Computed values

CrMoNb6(100) (I4/mmm, tetragonal), 11.3 Å film by SevenNet-0 (machine-learned potential) → surface energy 2.35 J/m2
Sc2PdCu (P4/mmm), (110) surface, 9.2 Å film by PET-OMAD-S (machine-learned potential) → surface energy 1.24 J/m2
AlY3C3 (Pmma, orthorhombic), O replacing C (next to 1 Al), 1 in 12 by OFR2 → density of states within about 0.4 eV of the Fermi level 0.315 states/eV per atom
SnPb5Te6 (P2/m, monoclinic), Se replacing Te (site 2 of 4), 1 in 12 by PBEsol → substitution energy -0.22 eV
SnMg4SiO8 (C2/m, monoclinic), neutral Si self-interstitial, 28-atom cell, from the pure elements by r2SCAN → defect formation energy 4.58 eV
LaSO(110) (Cmce, orthorhombic), 10.7 Å film by HSE06@PBE → calculated band gap 2.90 eV; vs measured: LaSO (Cmce): optical gap = 2.56 eV (the onset of absorption within the sulphur pairs, at an unstated temperature, by diffuse reflectance, on a powder)
YCuW2O8 (P-1) by r2SCAN → calculated band gap 1.26 eV
ScInGaAl2N5 (C2221) by HSE06 → density 4.785 g/cm³, mean distance to the nearest neighbour 1.972 Å, lattice constant a 4.585 Å, lattice constant b 23.36 Å, lattice constant c 4.582 Å, mean distance from In to its 4 nearest neighbours 2.136 Å
anti-NiAs-type niobium nitride, La replacing Nb, 1 in 18 by r2SCAN → lattice constant a 3.009 Å, lattice constant c 5.603 Å, mean distance from the doped site to its 6 nearest neighbours 2.399 Å, change in volume per atom 3.080 %
AuPd9Ta2 (P4/mmm, tetragonal), neutral vacant Pd site (site 4 of 4), 24-atom cell by OFR2 → density of states within about 0.4 eV of the Fermi level 0.365 states/eV per atom
NiFe2Mn (P3m1, trigonal) by MACE-MPA-0 (machine-learned potential) → lowest optical phonon at the zone centre (negative if imaginary) 79.98 cm⁻¹
Pb3Zn2Pt6Sb (Pm, monoclinic) by r2SCAN → bulk modulus 116 GPa
Al8RhIr2 (Immm, orthorhombic) by r2SCAN → lattice constant a 3.972 Å, lattice constant b 7.189 Å, lattice constant c 11.47 Å, density 7.130 g/cm³, mean distance to the nearest neighbour 2.589 Å, shortest distance between two atoms 2.580 Å
LiZrCu4 (F-43m) by LDA → calculated band gap 0.00 eV
1T-titanium disulfide (P-3m1, trigonal), 2D sheet, 2 layers by LDA (remark: doubtful) → work function 6.04 eV
Al2MnV, slab cut parallel to the (110) plane, about 12 Å thick, with In for the outermost Al by r2SCAN (remark: doubtful) → density of states within about 0.2 eV of the Fermi level 0.381 states/eV per atom, spin polarisation near the Fermi level -19.75 %, largest spin moment on one atom 3.394 μB
NbWMo14 (P4/mmm), neutral H interstitial, 32-atom cell by HSE03 → density of states within about 0.4 eV of the Fermi level 0.459 states/eV per atom
In4AuNi2(10-11) (R-3m, rhombohedral), 7.2 Å film by r2SCAN → mean distance to the nearest neighbour 2.604 Å, distance between the film's outermost nuclei 5.729 Å, shortest distance between two atoms 2.570 Å
W3TaS3Se5 (Pm, monoclinic), neutral Se-on-S antisite (site 1 of 3), 24-atom cell, from the pure elements by r2SCAN+D3(BJ) → defect formation energy 0.57 eV
Zn6SeTe5 (Cm, monoclinic), neutral Se-on-Te antisite (site 4 of 5), 36-atom cell, from the pure elements by PET-OMat-S (machine-learned potential) → defect formation energy -0.35 eV
MgTe (F-43m), Zr substituting for Mg, 1 in 16 by r2SCAN+D3(BJ)-ATM → net spin moment of the cell 2 μB, largest spin moment on one atom 1.297 μB
NiFeSe4 (C2/m, monoclinic) by rVV10 (remark: without LO-TO splitting) → top optical phonon 254 cm-1
W3VN4 (Imm2, orthorhombic) by HSE06 (remark: doubtful: it includes the strain energy of another functional's geometry) → energy of formation -0.38 eV/atom
Zn3Mg4O7 (Imm2, orthorhombic), Cl replacing O (site 2 of 7), 14.3% Cl by mBJ → calculated widest gap near the Fermi level 0.399 eV, calculated gap between filled and empty levels 0.000 eV